DFT results

[GGA-PBEsol] ZrTi₂O (Cmmm): lowest optical-branch frequency at the BZ center (negative for an imaginary mode) = 184.4 cm-1
[r²SCAN] Al3GaP2As2 (Amm2), -0.8% uniaxial strain along [100] (remark: without LO-TO splitting): highest phonon wavenumber at q = 0 (without LO–TO splitting) = 422 cm-1
[GGA-PBEsol] LiAuH2 (R-3m), -3% uniaxial strain along [11-20] (remark: doubtful: the gap is so narrow that the bands may be crossed or inverted): calculated minimum direct band gap = 0.446 eV
[r²SCAN] BaRu₂O₆ (P3̄1m): D(E) averaged from about 0.2 eV below to about 0.2 eV above EF = 0.590 states/eV per atom
[LDA] Ca₃GeN₃ (R3̄): calculated minimum direct band gap = 0.978 eV
[GGA-PBEsol] PdPtAu₂Cu₂In₂ (C222): mean atomic volume = 16 A^3/atom
[r²SCAN+SOC] ZnGePAs (I2₁2₁2₁) (remark: doubtful: it includes the strain energy of another functional's geometry): formation enthalpy = -0.3 eV/atom
[SevenNet-l3i5 (machine-learned potential)] CdHe₂HfF₆ (Fm3̄m): formation enthalpy = -2.6 eV/atom
[r²SCAN] ScZn₃GaO₆ (R3m): formation enthalpy = -2.2 eV/atom
[GGA-PBEsol] Ba₂SrO₃ (Immm), under uniaxial strain of +3% in the [010] direction (remark: without LO-TO splitting): highest phonon wavenumber at q = 0 (without LO–TO splitting) = 334 cm-1
[HSE06+BSE] GeGa₂O₄ (Ama2): binding energy of the lowest zero-momentum exciton = 0.692 eV, E_opt (first bright exciton) = 4.062 eV, refractive index at 589 nm including excitonic effects = 2.091
[PET-OMAD-S+D3(BJ) (machine-learned potential)] CsRbIn₂I₆ (Cm) (remark: without LO-TO splitting): highest phonon wavenumber at q = 0 (without LO–TO splitting) = 199 cm-1
[r²SCAN+rVV10] CrAlS₃ (Cmc2₁) (remark: without LO-TO splitting): highest phonon wavenumber at q = 0 (without LO–TO splitting) = 508 cm-1
[AM05] Rb₂ZrBr₆ (Fm3̄m): calculated band-gap energy = 2.8 eV
[r²SCAN] YScCu₂ (P4/mmm): electrical resistivity at 300 K = 24 uOhm cm
[MS-PBEl] indium orthotantalate (F4̄3m): mean atomic volume = 30 A^3/atom; vs lab value: InTaO4 (P2/c): volume = 11.98 Å³/atom (diffraction)
[GGA-PBEsol] TaRu₂Al (I4̄m2): formation enthalpy = -0.4 eV/atom
[GGA-PBEsol] Hf3CB2 (I4/mmm): formation enthalpy = -0.6 eV/atom
[LDA] AlBN₂ (P4̄m2), under 5 GPa pressure: mean atomic volume = 8 A^3/atom
[WC] zinc-blende ZnSe (F4̄3m), under uniaxial strain of +3% in the [110] direction: calculated minimum direct band gap = 1.000 eV; vs lab value: unstrained ZnSe (F-43m): band gap = 2.69 eV (direct)
[r²SCAN+D3(BJ)] InGaSTe (P3̄m1): a = 3.949 angstrom, c-axis lattice parameter = 16.63 angstrom, ρ = 5.088 g/cm^3, mean nearest-neighbour distance = 2.569 angstrom
[r²SCAN] γ-molybdenum monocarbide, +2% (0001) biaxial strain: D(E) averaged from about 0.2 eV below to about 0.2 eV above EF = 0.211 states/eV per atom, average Fermi velocity = 5.668 10⁵ m/s, strain-induced change in total energy = 19.46 meV/atom, half-trace of the in-plane stress tensor (compression negative) = 14.63 GPa
[r²SCAN] AlB2-type zirconium boride: formation enthalpy = -1.1 eV/atom; vs lab value: formation enthalpy = -279 kJ/mol (298 K, calorimetry)
[HSE] Hf₃VN (Pm3̄m), in the Hf₃TiN lattice: calculated band-gap energy = 0.0 eV
[LDA] AuCu₃ (Pmm2), in the AuAg₃ lattice: D(E) averaged from about 0.2 eV below to about 0.2 eV above EF = 0.310 states/eV per atom, average Fermi velocity = 9.266 10⁵ m/s
[GGA-PBEsol] MnVF₆ (R3̄): mean atomic volume = 13 A^3/atom
[r²SCAN] yttrium monoaluminate perovskite, -1.6% (001) biaxial strain: mean atomic volume = 10 A^3/atom; vs lab value: unstrained YAlO3 (P63/mmc): volume = 12.34 Å³/atom (diffraction)
[PET-OMat-S (machine-learned potential)] Ti2WIn (P4/mmm): VRH shear modulus G = 69.06 GPa, Hill-averaged Young's modulus = 176.2 GPa, C11 = 233.8 GPa, C12 = 106.0 GPa, C13 = 87.14 GPa, C33 = 169.6 GPa
[r²SCAN] MgPb₄S₅ (Immm): mean atomic volume = 25 A^3/atom
[HISS] wurtzite GaN (P63mc), +4.5% shear strain between [11-20] and [1-100]: calculated band-gap energy = 3.9 eV; vs lab value: unstrained GaN (P63mc): band gap = 3.4 eV (bulk)
[HSE] Rh7Al (Fm-3m) (remark: doubtful: it includes the strain energy of another functional's geometry): formation enthalpy = -0.3 eV/atom
[LDA+U] manganous oxide (Cmc2₁), -1% (001) biaxial strain: largest local magnetic moment (spin contribution) = 4.447 μ_B, strain-induced change in total energy = 1.122 meV/atom, half-trace of the in-plane stress tensor (compression negative) = -1.300 GPa; vs lab value: unstrained MnO (rock-salt, Fm-3m): ordered moment = 4.7 μB (for Mn)